Experiment gives unstrained InP (F-43m) a volume of 25.27 Å³/atom (diffraction). Calculations on zinc blende InP [F-43m, No. 216] (biaxially strained by -1.5% in the (001) plane) with Vashishta (force field) yield an atomic volume of 24.9 Å³ per atom.

With PET-MAD-S 1.6 (machine-learned potential), we obtain for HfZr3Mo2N6 [P-3m1] (-1% biaxial strain in the (11-20) plane) an atomic volume of 11.5 Å³ per atom.

Calculations on Cd2SeTe [P-4m2, No. 115] with r2SCAN meta-GGA yield an atomic volume of 32.0 Å³ per atom.

In the lab, SnO2 (P42/mnm) shows a volume of 11.92 Å³/atom (diffraction). With r2SCAN meta-GGA, we obtain for SnO2 [P4_2/nmc, No. 137] an atomic volume of 11.4 Å³ per atom.

With DFT (PBEsol), we obtain for HgCd3S2Se2 [P3m1] (+2% biaxial strain in the (0001) plane) an atomic volume of 27.2 Å³ per atom.

With SevenNet-l3i5 (machine-learned potential), we obtain for CoCuIn2 [P4/mmm, No. 123] (remark: not the ground state; doubtful: it relaxed to a cell whose proportions differ from the given one's by over 8%) an atomic volume of 16.5 Å³ per atom.

Experimentally, unstrained MoN (P63mc) has a volume of 10.01 Å³/atom (diffraction). Calculations on delta-MoN [P6_3mc, No. 186] (biaxially strained by -1% in the (0001) plane) with DFT (PBE) yield an atomic volume of 10.0 Å³ per atom.

When unstrained TiSe2 (P-3m1) is measured, the volume is 21.80 Å³/atom (diffraction). With DFT-LDA, we obtain for 1T-TiSe2 (biaxially strained by +0.8% in the (0001) plane) an atomic volume of 20.6 Å³ per atom.

With GFN1-xTB (tight binding), we obtain for SnZrNb2S8 [P3m1] (-0.8% biaxial strain in the (0001) plane) (remark: doubtful: it relaxed to a cell whose proportions differ from the given one's by over 8%) an atomic volume of 17.5 Å³ per atom.

With DFT (PBEsol), we obtain for KSe3I [R3m, No. 160] an atomic volume of 36.5 Å³ per atom.

Measurements on LiF (Fm-3m) find a volume of 8.17 Å³/atom (diffraction). Calculations on LiF [Fm-3m] with RPBE yield an atomic volume of 8.9 Å³ per atom.

Calculations on RuCo4Si10 [Immm, No. 71] with DFT (PBE) yield an atomic volume of 13.3 Å³ per atom.

Calculations on Sn3GeSi2N8 [C2, No. 5] (uniaxial [010] strain of +0.8%) with DFT (PBE) yield an atomic volume of 12.7 Å³ per atom.

With DFT (PBE), we obtain for Pb2ZrTiO6 [Imm2, No. 44] an atomic volume of 13.9 Å³ per atom.

Calculations on Zr3CN [R-3, No. 148] with PET-MAD-S 1.6 (machine-learned potential) yield an atomic volume of 14.9 Å³ per atom.

Calculations on SnGe3S2Se2 [Pm] (+1.2% uniaxial strain along [010]) with rev-vdW-DF2 yield an atomic volume of 23.2 Å³ per atom.

With DFT (PBEsol), we obtain for ScBi [Fm-3m] (at 16 GPa) an atomic volume of 22.0 Å³ per atom.

With DFT-LDA, we obtain for InSbSe2Te [R3m, No. 160] an atomic volume of 26.6 Å³ per atom.

Calculations on InGaAsBi [Pmm2] with DFT-LDA yield an atomic volume of 29.0 Å³ per atom.

With r2SCAN meta-GGA, we obtain for ZnIn5 [R32, No. 155] (biaxially strained by +0.5% in the (0001) plane) an atomic volume of 24.9 Å³ per atom.

With DFT (PBEsol), we obtain for Ge3HfSn2S9 [Cmmm, No. 65] an atomic volume of 24.8 Å³ per atom.

In experiments on CdSe (P63mc) at ambient pressure, the volume is 28.05 Å³/atom (diffraction). Calculations on wurtzite CdSe (at 4 gigapascals) with bond-order (force field) yield an atomic volume of 26.0 Å³ per atom.

Calculations on Al2AsSb [P-4m2, No. 115] (uniaxial [110] strain of -1%) with DFT (PBEsol) yield an atomic volume of 25.8 Å³ per atom.

With DFT (PBEsol), we obtain for Cu2HgCl4 [I-42m, No. 121] an atomic volume of 23.3 Å³ per atom.